Calculated properties

tetragonal ZnIr<sub>3</sub>Ru<sub>2</sub> (space group P4/mmm), (101) face, 13.1-Å-thick slab; r2SCAN; near-Fermi-level density of states (DOS, window half-width ≈ 0.2 eV) 0.873 states/eV per atom
cubic Al<sub>16</sub>Ir<sub>7</sub>Ti<sub>6</sub> (space group Fm-3m), Pd at the Ir position (Pd<sub>Ir</sub>) (site 1 of 2), 1 out of 7; r2SCAN; substitutional energy 0.29 eV
Ge2As2Te5 (space group P-3m1); r2SCAN0; theoretical largest spacing between adjacent energy levels near the Fermi level 1.075 eV; theoretical ε(lowest unoccupied) − ε(highest occupied) 1.075 eV
trigonal CeH2P2O6 (space group P-3m1), 2D form, number of layers: 1; PBEsol; theoretical electronic band gap 1.63 eV
hexagonal AgCaP (space group P-62m); r2SCAN; ρ<sub>calc</sub> 4.965 g/cm3; average distance from each atom to its closest neighbor 2.759 Å; length of lattice vector a 7.035 Å; unit-cell parameter c 4.189 Å; mean P–neighbor distance (9 nearest neighbors) 2.852 Å; vs observed: a = 7.045, c = 4.174 Å (diffraction)
hexagonal InZnHf<sub>4</sub>C<sub>2</sub> (space group P-6m2), neutral Hf vacancy (V<sub>Hf</sub>) (site 2 of 2), 32-atom cell, μ<sub>i</sub> = μ<sub>i</sub>(pure element); HSE06 (remark: doubtful: it includes the strain energy of another functional's geometry); formation energy E<sub>f</sub> 5.15 eV
B11 AuTi (space group P4/nmm), Cd at the Ti position (Cd<sub>Ti</sub>), 1 out of 16; r2SCAN; length of lattice vector a 3.346 Å; unit-cell parameter c 6.068 Å; average distance from the dopant site to its 14 nearest neighbors 3.027 Å; per-atom volume change ΔV/V<sub>0</sub> 0.908 %
Cr8BC3 (space group C2); PBEsol; atomic volume 8.8 Å³ per atom
orthorhombic Pb<sub>4</sub>BaTe<sub>2</sub>S<sub>3</sub> (space group Imm2); LDA (remark: doubtful: it includes the strain energy of another functional's geometry); E<sub>form</sub> -0.76 eV/atom
CuCoAs (space group P4/nmm), Bi substituting for As, 1 in 8; r2SCAN; length of lattice vector a 3.789 Å; unit-cell parameter c 5.667 Å; average distance from the dopant site to its 9 nearest neighbors 2.674 Å; per-atom volume change ΔV/V<sub>0</sub> 3.505 %
rhombohedral FeBiO<sub>3</sub>, Ta at the Fe position (Ta<sub>Fe</sub>), 1 out of 6; LDA (remark: doubtful: it includes the strain energy of another functional's geometry); substitutional energy -4.05 eV
cubic GaSc<sub>3</sub> (space group Pm-3m); vdW-DF3-opt1; near-Fermi-level density of states (DOS, window half-width ≈ 0.4 eV) 1.348 states/eV per atom
orthorhombic Al<sub>3</sub>Co<sub>3</sub>WTi<sub>2</sub> (space group Amm2); optB88-vdW (remark: doubtful: it includes the strain energy of another functional's geometry); E<sub>form</sub> -0.27 eV/atom
tetragonal Bi<sub>4</sub>Mg<sub>2</sub>SrBa (space group I4mm); r2SCAN; min. optical phonon freq. at Γ (imag. as negative) -87.98 cm-1
orthorhombic BiNiHf (space group Pmma); r2SCAN+D3(BJ); atomic volume 21.6 Å³ per atom
monoclinic ScIBr (space group P2<sub>1</sub>/m); rVV10; near-Fermi-level density of states (DOS, window half-width ≈ 0.2 eV) 0.761 states/eV per atom; G<sub>VRH</sub> 11.78 GPa; Young's modulus (Voigt–Reuss–Hill average) 30.15 GPa; polycrystalline Poisson's ratio ν (Hill average) 0.280
tetragonal Sn<sub>3</sub>Nb<sub>4</sub> (space group I4/mmm), Ga at the Sn position (Ga<sub>Sn</sub>) (14-fold site), 1 out of 15; vdW-DF3-opt2 (remark: doubtful: it includes the strain energy of another functional's geometry); substitutional energy -0.16 eV
rhombohedral BiBaO<sub>3</sub>, As at the O position (As<sub>O</sub>), 1 out of 18; PBEsol+D3 (remark: doubtful: it includes the strain energy of another functional's geometry); substitutional energy 2.15 eV
Rh<sub>8</sub>Ru, slab cut parallel to the (100) plane, approx. thickness: 8 Å, orientation: {110} (parent cubic basis), substitution: Ni for outermost Rh; r2SCAN; spin polarisation near the Fermi level -10.66 %; largest single-site spin moment (m<sub>max</sub>) 0.959 Bohr magnetons
Cs2LiSb (space group Cmcm), (010) surface, 17.5 Å film; SG4 (remark: doubtful: it includes the strain energy of another functional's geometry); surface energy per unit area 0.35 J/m2
tetragonal MnLaGe (space group P4/nmm), neutral Mn on the La site (Mn<sub>La</sub>), 24-atom cell, μ<sub>i</sub> = μ<sub>i</sub>(pure element); r2SCAN (remark: doubtful: it relaxed to a cell whose proportions differ from the given one's by over 8%); formation energy E<sub>f</sub> 2.57 eV
rhombohedral Pt<sub>2</sub>Te<sub>3</sub> (space group R-3c), Sb at the Pt position (Sb<sub>Pt</sub>), 1 out of 12; HSE06; near-Fermi-level density of states (DOS, window half-width ≈ 0.4 eV) 0.413 states/eV per atom
hexagonal RhIrTa (space group P6<sub>3</sub>/mmc), neutral Ir vacancy (V<sub>Ir</sub>), 36-atom cell, μ<sub>i</sub> = μ<sub>i</sub>(pure element); r2SCAN; formation energy E<sub>f</sub> 2.53 eV
monoclinic BiCuBaSe<sub>3</sub> (space group P2<sub>1</sub>/m), (010) face, 4.2-Å-thick slab; HSE06; E<sub>vac</sub> − E<sub>VBM</sub> 4.85 eV